We ran PBE on vaterite CaCO3 (Ama2 model) and found that its atomic volume is 13 Å3/atom. As measured, it has a volume of 12.51 Å³/atom (293 K, diffraction).

When MgCrVO4 (space group Imma) is calculated with r²SCAN+U, the maximum on-site magnetic moment is 2.44 Bohr magnetons, the saturation magnetic polarisation Js is 0.16 T and the magnetic energy difference ΔE = E_other − EFM (lowest-energy other order) is -33 meV per magnetic atom.

When RbB2F7 (space group C2) is calculated with r²SCAN0, the theoretical minimum direct band gap is 11.41 eV, the density ρ is 2.09 g/cm3 and the energy relative to competing phases is 16 meV atom⁻¹.

We ran HSE06 on trigonal Bi2Hf2S7 (space group P-3m1) and found that its theoretical band gap Eg is 1.4 eV.

We ran r²SCAN on hexagonal ordered W0.8Mo0.2C (space group P-6m2) and found that its density ρ is 14.23 g/cm3, its energy relative to competing phases is 1 meV atom⁻¹, its atomization energy per atom is 7.73 eV atom⁻¹ and its DOS(EF) is 0.15 per eV per atom.

When hexagonal Li2Fe3Ni9SiP6 (space group P-6) is calculated with r²SCAN, the maximum on-site magnetic moment is 2.36 Bohr magnetons, the saturation magnetic polarisation Js is 0.30 T, the abs((N_↑ − N_↓)/(N_↑ + N_↓)) at EF is 20 % and the magnetic energy difference ΔE = E_other − EFM (lowest-energy other order) is 6 meV per magnetic atom.

When Lu2NiGa3 (space group Cm) is calculated with r²SCAN, the atomic volume is 18 Å3/atom.

When hexagonal Ca2La3Sb3As (space group P63/mcm) is calculated with the learned potential PET-MAD, at its own relaxed structure and not DFT's, the volume after relaxation with a machine learning potential is 30.85 Å3/atom, the E_f (MLIP energies, MLIP-relaxed geometries) is -1.399 eV atom⁻¹ and the ΔE_MLIP vs. competing phases (all phases MLIP-relaxed) is 36 meV atom⁻¹.

When orthorhombic AlCrVS4 (space group Pmc21) is calculated with r²SCAN, the magnetic moment per atom is 0.0 Bohr magnetons per atom.

When monoclinic NaSb (space group P21/c) is calculated with r²SCAN, the ion-clamped dielectric constant (r²SCAN) is 10.50.

When orthorhombic BaCa3Cu (space group Cmcm) is calculated with PBE, the ΔEf is 0.0 eV atom⁻¹.

We ran r²SCAN on orthorhombic MgNi2H5 (space group Cmmm) and found that its magnetic moment per atom is 0.0 Bohr magnetons per atom.

We ran HSE06 on tetragonal CaBeF4 (space group I41/amd) and found that its magnetic moment per atom is 0.0 Bohr magnetons per atom.

We ran r²SCAN on MgMnSi2 (space group Pnma) and found that its magnetic moment per atom is 0.0 Bohr magnetons per atom.

We ran r²SCAN on trigonal EuYb2P2 (space group P-3m1) and found that its atomic volume is 27 Å3/atom.

We ran r²SCANh on tetragonal Li2ZnO2 (space group P42/nmc) and found that its atomic volume is 10 Å3/atom.

We ran r²SCAN+U on hexagonal RbMnF3 (space group P63/mmc) and found that its atomic volume is 17 Å3/atom.

When orthorhombic Pd9Se (space group Cmmm) is calculated with PBE, the magnetic moment per atom is 0.1 Bohr magnetons per atom.

We ran r²SCAN+U on monoclinic CuNiF5 (space group C2/c) and found that its theoretical band gap Eg is 1.4 eV.

When tetragonal Tl2Cd3Te4 (space group P42/nnm) is calculated with r²SCAN+rVV10, the atomic volume is 33 Å3/atom.

We ran r²SCAN+D4, fully quasi-harmonic on trigonal Zr2Ir2BiSb (space group P3m1) and found that its mean linear thermal expansion coefficient at 300 K within the full quasi-harmonic approximation (r2SCAN) is 6.9 10⁻⁶/K.

We ran r²SCAN+D4 on boehmite (AlO(OH)) (space group Cmc21) and found that its theoretical band gap Eg is 6.2 eV.

When monoclinic AlBN2 (space group P21/c) is calculated with HSE06, the theoretical minimum direct band gap is 4.75 eV.

When tetragonal CrIr2O6 (space group P42/mnm) is calculated with r²SCAN+U, the magnetic moment per atom is 0.0 Bohr magnetons per atom.

We ran PBE on trigonal Ti3Co5Ga2Al (space group P3m1) and found that its atomic volume is 13 Å3/atom.

We ran r²SCAN on monoclinic YC7I2 (space group C2/m) and found that its magnetic moment per atom is 0.0 Bohr magnetons per atom.

When monoclinic La4PdO7 (space group C2/m) is calculated with r²SCAN+rVV10, the magnetic moment per atom is 0.0 Bohr magnetons per atom.

We ran HSE06 on tetragonal ordered CdTe0.75Se0.25 (space group I-42m) and found that its magnetic moment per atom is 0.0 Bohr magnetons per atom.

When Rb2PdAs2 (space group Cmcm) is calculated with PBE, the atomic volume is 32 Å3/atom.

We ran r²SCAN on orthorhombic Sr2Fe3As4 (space group Ibam) and found that its ΔEf is -0.7 eV atom⁻¹.

When orthorhombic La2NiO4 (space group Cmce) (transition: Néel) is calculated with r²SCAN+U fit to orders, the paramagnetic Curie temperature θp by total-energy mapping of magnetic orders is -507 K, the width of the magnon spectrum from mapping the energies of magnetic orders onto a spin model is 114 meV and the spin-wave velocity (total-energy mapping) is 48.2 km/s. When La2NiO4 (phase not stated) is measured, the Curie-Weiss temperature is -500 K (approximate, high-temperature Curie-Weiss fit, magnetic susceptibility).

We ran r²SCAN on Li7Ir (space group Fm-3m) and found that its density ρ is 3.36 g/cm3, its energy relative to competing phases is 115 meV atom⁻¹, its atomization energy per atom is 2.25 eV atom⁻¹ and its DOS(EF) is 0.36 per eV per atom.